Compound & Symmetry & Method & High-frequency dielectric constant & Vibrational part of the static dielectric constant & Real part of the refractive index & Optical birefringence & Reflectivity below the band gap & Electronic part of the polarisability (α$_{el}$) [Å³ per formula unit] & expt. \\
\hline
As1 H1 O5 Sr1 Zn1 & P2$_{1}$2$_{1}$2$_{1}$ & r2SCAN & 3.19 & 6.75 & 1.79 & 0.022 & 0.080 & 10.8 & - \\
In2 Mg1 O6 Sn1 & R3 & r2SCAN & 4.02 & 7.17 & 2.00 & 0.050 & 0.112 & 14.3 & - \\
Ba4 P2 S1 & Fd-3m & r2SCAN and r2SCAN+rVV10 & 4.99 & 4.86 & 2.23 & 0.000 & 0.146 & 39.9 & - \\
orthoferrite TbFeO$_{3}$ & - & PBEsol+U & 6.45 & 20.2 & 2.54 & 0.075 & 0.189 & 8.64 & electronic permittivity = 4.82 (orthorhombic perovskite, single crystal, along a, 300 K, infrared reflectivity fit) \\